When In$_{2}$Ga$_{4}$P$_{3}$As$_{3}$ (Cm) is calculated with r²SCAN, the electron effective mass is 0.10 electron masses.
When a (11-20)-oriented Al$_{2}$CO surface (P-6m2) (film 10.4 angstroms in thickness) is calculated with r²SCAN (remark: doubtful: it includes the strain energy of another functional's geometry), the surface energy is 1.37 J/m².
When a (10-10)-oriented Zr$_{2}$CN surface (R-3m) (film 5.7 angstroms in thickness) is calculated with DFT-LDA (remark: doubtful: it includes the strain energy of another functional's geometry), the surface energy is 3.55 J/m².
When a neutral gold antisite on the sulfur site in gold sulfide (Au$_{2}$S) (Pn-3m) (in the gold-rich limit, using a cell of 24 atoms) is calculated with GGA-PBE (remark: doubtful), the formation energy is 4.05 eV.
When BiSbTe3 (P2/m) is calculated with DFT-LDA, the volume is 32.8 Å³ per atom.
We ran GGA-PBEsol on Bi$_{3}$SbSe$_{2}$Te$_{4}$ (Cm) and found that its shear modulus (Hill average) is 20.76 GPa and its Young's modulus (Hill average) is 51.51 GPa.
When a sheet of B6C3SeS2 is calculated with DFT-LDA (remark: doubtful), the ionization energy is 5.05 eV.
We ran r²SCAN on TiTaSiGe (Pmmn) and found that its calculated band gap is 0.00 eV.
We ran MACE-MPA-0 (machine-learned potential) on a (11-20)-oriented intermetallic Co$_{2}$PdNi surface (R-3m) (film 6.4 angstroms in thickness) and found that its surface energy is 1.98 J/m².
We ran PBEsol+U on Sr$_{2}$CrO$_{4}$Cl (Pbcm) and found that its largest spin moment on one atom is 1.002 μB.
We ran PET-OMat-S (machine-learned potential) on Pt$_{2}$Pd$_{6}$SiGe$_{7}$ (Cm) and found that its transverse speed of sound in a polycrystal is 2.160 km/s and its elastic Debye temperature is 283.6 K.
We ran GGA-PBE on TiTa2NbO8 (C2/m) and found that its density of states within about 0.4 eV of the Fermi level is 0.551 states/eV per atom.
When a neutral vacancy on the selenium sublattice in InGa$_{3}$SeS$_{3}$ (P3m1) (calculated in a cell of 32 atoms) is calculated with HSE06@PBE, the calculated widest gap near the Fermi level is 0.734 eV and the calculated gap between filled and empty levels is 0.734 eV.
When a neutral vacancy on the indium sublattice (site 1 of 2) in ordered In$_{0.4}$Al$_{0.6}$Sb (Cm) (calculated in a cell of 30 atoms) is calculated with r2SCAN+D4 (remark: doubtful: the moment doesn't fit the electron count, so bands are partly filled on this k-mesh), the net spin moment of the cell is 0.778 μB and the largest spin moment on one atom is 0.132 μB.
We ran r²SCAN on a (0001)-oriented α-Ti surface (film 13.9 angstroms in thickness) (remark: doubtful: it includes the strain energy of another functional's geometry) and found that its surface energy is 2.20 J/m². Experimentally, Ti (P63/mmc) has a mean surface energy of 1.7 J/m².
We ran PBE+D4 on a nanosheet of gamma-GaSe (R3m) (3-layer stack) and found that its calculated band gap is 1.20 eV. When GaSe (R3m) is measured, the band gap is 2.3 eV (film, doped, 3 layers, 77 K, Scanning tunnelling spectroscopy).
When a neutral vacancy on the mercury sublattice in magnesium cadmium mercury telluride (MgCdHgTe$_{3}$) (Imm2) (30-site supercell, all Δμ = 0 relative to the elemental phases) is calculated with PET-OMAD-S (machine-learned potential), the formation energy is 1.69 eV.
We ran PET-MAD-S 1.6 (machine-learned potential) on intermetallic Pt$_{3}$Au$_{2}$Cu (C2/m) and found that its shear modulus (Hill average) is 49.28 GPa and its Young's modulus (Hill average) is 136.0 GPa.
We ran MACE-MPA-0 (machine-learned potential) on a (100)-oriented IrCoGeSi surface (P2$_{1}$) (film 18.4 angstroms in thickness) and found that its surface energy is 1.43 J/m².
We ran GGA-PBEsol on neutral hydrogen at an interstitial site in potassium tantalum niobium oxide (K$_{2}$TaNbO$_{6}$) (P4/mmm) (30-site supercell, all Δμ = 0 relative to the elemental phases) and found that its formation energy is 3.08 eV.
When the (11-20) surface of Ru2PtNi (P3m1) (5.4 Å film) is calculated with DFT-LDA (remark: doubtful: it includes the strain energy of another functional's geometry), the surface energy is 3.42 J/m².
We ran PET-OMAD-S+D3(BJ) (machine-learned potential) on a nanosheet of WSSe (P-3m1) (4-layer stack) and found that its cleavage energy is 0.94 J/m².
When ordered NbAs$_{0.75}$P$_{0.25}$ (Cm) is calculated with GGA-PBEsol, the volume is 16.7 Å³ per atom.
When a neutral indium antisite on the gallium site in indium gallium oxide (InGaO$_{3}$) (R-3) (calculated in a cell of 40 atoms) is calculated with HSE06@PBE, the calculated widest gap near the Fermi level is 3.049 eV and the calculated gap between filled and empty levels is 3.049 eV. In the lab, undoped InGaO3 (β-Ga2O3 type, C2/m) shows a band gap of 3.3 eV (approximate).